Calculated properties

DFT (PBEsol) gives Sc2PdAg (P4/mmm) an elastic Debye temperature θD of 274.6 K. PET-OMAD-S (machine-learned potential) gives Cd₄OS₃ (Cm, monoclinic) an elastic Debye temperature θD of 207.3 K. DFT (PBEsol) predicts that C₄Hf₂SiTi (P3m1, trigonal) has an elastic Debye temperature θD of 351.6 K. HSE06 hybrid DFT gives AsNb₃Si₅ (C2, monoclinic) an elastic Debye temperature θD of 663.9 K. DFT (PBEsol) predicts that scandium tantalate (I4̄m2, tetragonal) has an elastic Debye temperature θD of 427.8 K. DFT-LDA predicts that MgSeTe₂Zn₂ (P3m1, trigonal) has an elastic Debye temperature θD of 225.7 K. HSE06 hybrid DFT predicts that chalcopyrite lithium selenogallate has an elastic Debye temperature θD of 252.9 K. DFT (PBEsol) predicts that Al₂GaZr (I4/mmm, tetragonal) has an elastic Debye temperature θD of 511.3 K. DFT (PBEsol) predicts that CsH2SI (Pmma) has an elastic Debye temperature θD of 105.7 K. DFT (PBEsol) predicts that LaPtSi₂ (R3̄m, rhombohedral) has an elastic Debye temperature θD of 330.0 K. BEEF-vdW gives ClSbSr₂ (R3̄m, rhombohedral) an elastic Debye temperature θD of 173.8 K. HSE06 hybrid DFT gives NiP₂Y (I4̄m2, tetragonal) an elastic Debye temperature θD of 524.0 K. PET-OMat-S (machine-learned potential) gives Ca3VO4 (Cmmm) (remark: not the ground state) an elastic Debye temperature θD of 645.3 K. DFT (PBEsol) predicts that MgLi2SiSe4 (Pmn21) has an elastic Debye temperature θD of 228.2 K. PET-OMat-S (machine-learned potential) predicts that BiSbSr₂Zn (Cmc2₁, orthorhombic) has an elastic Debye temperature θD of 178.8 K. DFT (PBEsol) predicts that Al₄AsSb₃ (P3m1, trigonal) has an elastic Debye temperature θD of 293.4 K. MACE-MPA-0 (machine-learned potential) predicts that Al₂As₂GaSb (Pm, monoclinic) has an elastic Debye temperature θD of 297.3 K. r2SCAN meta-GGA gives BeCdP₄Si₂ (I4̄, tetragonal) an elastic Debye temperature θD of 511.0 K. DFT (PBEsol) predicts that InLi₅O₄ (P2/m, monoclinic) has an elastic Debye temperature θD of 618.9 K. PET-OMat-S+D3(BJ) (machine-learned potential) gives BeZnS2 (Pmn21) an elastic Debye temperature θD of 479.5 K. DFT (PBEsol) gives InO₄W (Cmmm, orthorhombic) an elastic Debye temperature θD of 449.5 K. HSE06 hybrid DFT gives Pt₂RhZn (P4/mmm, tetragonal) an elastic Debye temperature θD of 313.9 K. DFT (PBEsol) gives tungsten diphosphide (C2/m, monoclinic) an elastic Debye temperature θD of 494.2 K. In experiments on WP2 (orthorhombic Cmc2_1, Cmc21), the Debye temperature is 564 K (single crystal, calorimetric, heat capacity). DFT (PBEsol) gives BeCd₂S₈Zn₅ (R3m, rhombohedral) an elastic Debye temperature θD of 322.1 K. DFT (PBEsol) gives CaO₂Zn (Pnma, orthorhombic) an elastic Debye temperature θD of 518.2 K. DFT (PBEsol) predicts that GeN₄Y₂Zn (I4̄, tetragonal) has an elastic Debye temperature θD of 346.4 K. DFT (PBEsol) gives Zr2MoAg (P4/mmm) an elastic Debye temperature θD of 254.8 K. DFT (PBEsol) predicts that MgO₆Sn₂Zn (R3, rhombohedral) has an elastic Debye temperature θD of 475.4 K. CAM-B3LYP predicts that Li₅O₅V (C2/m, monoclinic) has an elastic Debye temperature θD of 827.2 K. DFT (PBEsol) gives Al₂N₄SnZn (I4̄, tetragonal) an elastic Debye temperature θD of 612.4 K. r2SCAN meta-GGA predicts that CsRb2K2H5 (C2/m) has an elastic Debye temperature θD of 210.6 K. r2SCAN meta-GGA predicts that platinum diarsenide (C2/c, monoclinic) has an elastic Debye temperature θD of 298.5 K. Measurements on PtAs2 (Pa-3) find a Debye temperature of 325 K (approximate).